Hg$_2$Mg$_2$Se$_3$Te in P$\bar{4}$m2, (100)-plane biaxial strain: -1.6%
functional: r2SCANh
calculated energy gap: 1.04 eV

HfZrTi2As2 in I4mm
functional: DFT-HSE06
calculated energy gap: 0.00 eV

As$_2$Se$_3$ in C2/m
functional: rev-vdW-DF2
calculated energy gap: 0.51 eV
experiment: As2Se3 (amorphous): optical gap 1.8 eV (bulk glass)

Al2ZrN2 in R-3m, on the lattice of Sc2ZrN2
functional: optB88-vdW
calculated energy gap: 0.00 eV

Ti$_2$Zr$_4$N$_3$ in Cm
functional: DFT-HSE06
calculated energy gap: 0.00 eV

CdAl$_2$S$_4$ in P$\bar{4}$2m, with the lattice vectors of MgAl$_2$S$_4$
functional: DFT-HSE06
calculated energy gap: 3.65 eV
experiment: unstrained CdAl2S4 (tetragonal, I-4): band gap 4.2 eV (approximate)

La$_4$Ti$_3$O$_{12}$ in R$\bar{3}$, (11$\bar{2}$0)-plane biaxial strain: -1.2%
functional: HISS
calculated energy gap: 5.21 eV
experiment: La4Ti3O12 (R-3): optical gap 3.9 eV (at an unstated temperature, from a diffuse-reflectance Tauc plot, on a powder)

Ga$_3$NP$_2$ in I$\bar{4}$m2, uniaxial strain ∥ [001]: -3%, transverse dimensions constant
functional: rMGGAC
calculated energy gap: 1.18 eV

LiTiRhPb in F$\bar{4}$3m
functional: GW (G0W0@PBEsol)
calculated energy gap: 1.29 eV

Pb$_2$CuO$_4$ in I4/mmm
functional: DFT-HSE06
calculated energy gap: 0.00 eV

Ta$_2$W in I4/mmm
functional: DFT (LDA)
calculated energy gap: 0.00 eV

KNaLi$_2$Se$_2$ in P4mm
functional: DFT-r2SCAN
calculated energy gap: 2.91 eV

Cs$_3$NaMoWO$_8$ in P3m1, (0001)-plane biaxial strain: +1%
functional: r2SCAN+D3(BJ)-ATM
calculated energy gap: 5.09 eV

calcite-type GaBO$_3$
functional: HSE12s
calculated energy gap: 6.71 eV

Na$_2$HgSe$_2$ in I4/mmm
functional: DD-RSH-CAM
calculated energy gap: 2.84 eV

Sc$_3$Ir$_2$Zn in P4/mmm
functional: DFT (LDA)
calculated energy gap: 0.00 eV

Sc3Ni2Zn in P4/mmm, +2.4% biaxial strain in the (100) plane
functional: BLYP
calculated energy gap: 0.00 eV

TiNb2Mn3 in P4/mmm, -0.5% uniaxial strain along [100]
functional: DFT-PBEsol
calculated energy gap: 0.00 eV

MgO in Fm-3m, +0.8% uniaxial strain along [110]
functional: DFT-r2SCAN
calculated energy gap: 5.59 eV
experiment: unstrained MgO (rock-salt, Fm-3m): band gap 7.8 eV (approximate)

Cs$_3$RbCu$_2$As$_2$ in Pm
functional: vdW-DF2
calculated energy gap: 0.55 eV

ZrV$_2$S$_2$Se$_4$ in C2
functional: HISS
calculated energy gap: 0.00 eV

SrCaO$_2$ in R$\bar{3}$m, -4.5% equibiaxial strain in (11$\bar{2}$0), other strain components zero
functional: DFT-HSE06
calculated energy gap: 4.77 eV

BaHfTe$_3$ in R$\bar{3}$c
functional: SOGGA11-X
calculated energy gap: 1.82 eV

Pt$_2$AuAg$_3$ in P4/mmm, at a pressure of 3 GPa
functional: DFT-HSE06
calculated energy gap: 0.00 eV

TiIrAuCu in Pmmm
functional: DFT-r2SCAN
calculated energy gap: 0.00 eV

Ga2AlP2As in P-3m1
functional: HSE03
calculated energy gap: 0.00 eV

SrCa3Ag in Pm-3m
functional: DFT-r2SCAN
calculated energy gap: 0.00 eV

NbVO5 in P4/nmm, at 9 GPa
functional: B1WC
calculated energy gap: 3.08 eV

NaAg2AlCl6 in R3
functional: DFT-HSE06
calculated energy gap: 4.33 eV

SrCaPt$_2$Ga$_2$ in P$\bar{3}$m1
functional: DFT-HSE06
calculated energy gap: 0.00 eV

LaZn$_2$GaAl in Imm2
functional: DFT (LDA)
calculated energy gap: 0.00 eV

TiAuZnSn in Pmmm
functional: DFT-HSE06
calculated energy gap: 0.00 eV